DFT results

Q: What does optB86b-vdW give for Mo$_3$Se$_4$ in R$\bar{3}$m, no. 166 (remark: not the ground state; doubtful: a missing or small moment may come from starting with too little spin, or none)?
A: The net magnetic moment is 0.11 μB/atom.

Task: estimate the r2SCAN+SOC result for Br$_3$TlYb in Pm$\bar{3}$m, no. 221.
Answer: volume 34.6 Å³/atom

Task: estimate the rVV10 result for C$_2$N$_2$Te$_3$ in Pnma, no. 62 (biaxial ε$_∥$ = +2.4%, (100) plane).
Answer: volume 26.2 Å³/atom

Q: What does HSE06 hybrid DFT give for half-Heusler PbPdZr?
A: The volume is 22.0 Å³/atom.

Q: What does PBEsol+DMFT give for Ba2NiF6 in P-3m1?
A: The calculated band gap is 7.89 eV.

Q: What does PET-OMat-S (machine-learned potential) give for Mg5NiIn in P4/mmm (+1.5% biaxial strain in the (001) plane, other dimensions held)?
A: The energy relative to the unstrained cell is 3.030 meV/atom and the mean in-plane stress, positive in tension is 1.503 GPa.

Task: estimate the HSE06 hybrid DFT result for Al$_3$As$_8$Ga$_5$ in R3m, no. 160 (R3m ordered phase, 12% dissimilar pairs).
Answer: density 4.675 g/cm³, mean distance to the nearest neighbour 2.457 Å, lattice constant a 4.014 Å and lattice constant c 78.60 Å

Task: estimate the r2SCAN+rVV10 result for rutile iridium oxide.
Answer: volume 10.5 Å³/atom
In the lab, it shows a volume of 10.68 Å³/atom (diffraction).

Q: What does SevenNet-0 (machine-learned potential) give for Nb10FeCo in I4/mmm?
A: The volume is 17.1 Å³/atom.

Task: estimate the GGA-PBEsol result for MnH2 in I4/mmm (at 5 GPa) (remark: not the ground state).
Answer: net magnetic moment 0.00 μB/atom

Q: What does r2SCAN+D3(BJ) give for CuO$_4$Sn$_3$ in I4mm, no. 107 (remark: not the ground state)?
A: The formation energy is -1.16 eV/atom.

Q: What does SCAN give for PbTaNO2 in P4mm (on the lattice of CaTaNO2)?
A: The hole mass (harmonic mean over directions) is 0.352 m_e.

Task: estimate the HSE06 hybrid DFT result for Cu$_9$GeIn$_2$ in P4/mmm, no. 123.
Answer: volume 13.8 Å³/atom

Q: What does r2SCAN meta-GGA give for BaBiO$_6$PbSn in F$\bar{4}$3m, no. 216?
A: The density is 8.388 g/cm³, the mean distance to the nearest neighbour is 2.255 Å, the lattice constant a is 8.473 Å and the mean distance from the Pb site to its 12 nearest neighbours is 2.996 Å.

Task: estimate the HSE06+BSE result for beryllium selenide (BeSe) in P$\bar{3}$m1, no. 164.
Answer: binding energy of the lowest direct exciton 0.479 eV and refractive index at 589 nm with excitons 2.499

Task: estimate the r2SCAN meta-GGA result for O$_5$Os$_4$ in Cmcm, no. 63.
Answer: density 12.74 g/cm³, mean distance to the nearest neighbour 1.918 Å, lattice constant a 3.630 Å, lattice constant b 7.893 Å, lattice constant c 15.30 Å and mean distance from the Os site to its 6 nearest neighbours 2.259 Å

Task: estimate the GGA-PBEsol result for Co3N in P6322 (-1.5% biaxial strain in the (11-20) plane).
Answer: density of states within about 0.2 eV of the Fermi level 1.200 states/eV per atom, spin polarisation near the Fermi level -40.27 %, largest spin moment on one atom 0.817 μB, energy relative to the unstrained cell 5.110 meV/atom and mean in-plane stress, positive in tension -6.062 GPa

Q: What does r2SCAN+SOC give for B2 iron monoaluminide (uniaxial [110] strain of +2%, laterally clamped) (remark: doubtful: the run may have ended in a false, metastable or unconverged electronic or spin state)?
A: The net magnetic moment is 0.85 μB/atom.

Task: estimate the r2SCAN meta-GGA result for Cl$_2$CsHgNO$_3$ in P6$_3$/mmc, no. 194 (biaxial ε$_∥$ = -0.5%, (10$\bar{1}$0) plane).
Answer: lattice constant c 11.36 Å, density 4.473 g/cm³, mean distance to the nearest neighbour 1.932 Å, shortest distance from Cl to its first shell of neighbours 2.313 Å, longest distance from Cl to its first shell of neighbours 2.313 Å and strain normal to the (10-10) plane 0.393 %

Q: What does r2SCAN meta-GGA give for BeCd$_3$Mg$_2$Te$_6$ in P3m1, no. 156?
A: The hole mass (harmonic mean over directions) is 0.346 m_e, the shear modulus (Hill average) is 14.62 GPa, the Young's modulus (Hill average) is 39.22 GPa, the elastic constant C11 is 60.98 GPa and the elastic constant C12 is 30.84 GPa.

Task: estimate the r2SCAN+D3(BJ) result for B$_4$CCl$_6$O in R3m, no. 160 (under 1.5 GPa) (remark: doubtful).
Answer: hole mass (harmonic mean over directions) 5.664 m_e

Q: What does MACE-MPA-0 (machine-learned potential) give for Ca$_2$Cu$_9$Sr in R$\bar{3}$m, no. 166?
A: The shear modulus (Hill average) is 26.98 GPa, the Young's modulus (Hill average) is 71.17 GPa, the elastic constant C11 is 95.54 GPa, the elastic constant C12 is 49.05 GPa, the elastic constant C13 is 46.65 GPa and the elastic constant C33 is 116.7 GPa.

Q: What does HSE06 hybrid DFT give for P$_2$SiSn in I$\bar{4}$2d, no. 122 (in the ZnSiP$_2$ lattice)?
A: The calculated band gap is 0.00 eV.

Q: What does MACE-MPA-0 (machine-learned potential) give for CdHgTe$_2$ in P4/mmm, no. 123?
A: The shear modulus (Hill average) is 15.90 GPa, the Young's modulus (Hill average) is 42.41 GPa, the elastic constant C11 is 63.16 GPa, the elastic constant C12 is 35.91 GPa, the elastic constant C13 is 28.85 GPa and the elastic constant C33 is 68.77 GPa.